Simulation summary

According to r²SCAN, Sc₂O₃ [P4₂/mcm] has a theoretical minimum direct band gap of 0.817 eV. As measured, Sc2O3 (Ia-3) has a band gap of 5.7 eV.

At the PET-OMat-S (machine-learned potential) level, an ultrathin sheet of MoSnNb₂S₈ (+3.2% uniaxial strain along the shortest lattice vector) shows an elastic strain energy of 5.433 meV/atom and a uniaxial stress (tension positive) of 1.608 N/m.

At the PET-OMAD-S (machine-learned potential) level, Ga₃InSb₄ [Pmm2] (strained +1.8% in shear between [001] and [100]) shows an elastic strain energy of 0.976 meV/atom and a σ_shear of 0.578 GPa.

At the PBEsol level, NaMnAs [P4/nmm] (+2.4% biaxial strain in the (110) plane) shows a strain perpendicular to the (110) plane of -1.043 %.

According to BLYP, α-Ga4GeO8 [C2/m] (at 6 GPa) has a direction-averaged hole mass mh (harmonic mean) of 3.285 m0.

At the PBE level, MoW₄N₅ [Amm2] (uniaxially strained by +1% along [010]) shows a largest Mo–ligand distance in the first coordination shell of 2.236 Å and a mean transverse strain ε_trans of -0.230 %.

At the PBEsol level, ZnSiO₃ [Cm] shows a smallest first-neighbour distance of silicon of 1.615 Å and a largest Si–ligand distance in the first coordination shell of 1.867 Å.

According to GFN1-xTB (tight binding), Si₈Ge₇C [F4̄3m] (biaxial ε∥ = +2%, (001) plane) has a mean atomic volume of 21.7 Å³ per atom.

At the PET-MAD-S 1.6 (machine-learned potential) level, Ga3AlN3P [P3m1] (+2.25% shear strain between [0001] and [1-100]) shows an elastic strain energy of 1.397 meV/atom and a σ_shear of 1.485 GPa.

At the PBEsol level, Ga₃InN₄ [P3m1] (uniaxially strained by -2% along [0001]) shows a theoretical minimum direct band gap of 0.826 eV. Measurements on Ga3InN4 (alloy, P63mc) find a band gap of 2.55 eV (film, 105 nm, 295 K, optical transmission).

At the PBEsol level, HgSn₂SeTe₂ [P3m1] shows a ΔHf of -0.23 eV atom⁻¹.

At the PBE+D3 level, Ga₃InS₄ [P3m1] shows a direction-averaged hole mass mh (harmonic mean) of 0.395 m0.

According to PBEsol, Cd₂SSe [P6̄m2] (+2.4% equibiaxial strain in (0001), other strain components zero) (remark: without LO-TO splitting) has a highest-frequency Γ mode without LO–TO splitting of 195 cm^-1.

According to PET-OMAD-S (machine-learned potential), Nb₂TiHfSi₄ [Pm] (+1.5% equibiaxial strain in (100), other strain components zero) has an elastic strain energy of 8.084 meV/atom and a direction-averaged in-plane stress σip (positive for tension) of 5.469 GPa.

At the PBE+D3(BJ) level, In₂ZnSe₄ [Aem2] shows a ΔE vs. I4̄ order of 9.314 meV/atom.

According to LDA, Bi₂Mg₂Sr [P3̄m1] has a mean atomic volume of 30.4 Å³ per atom.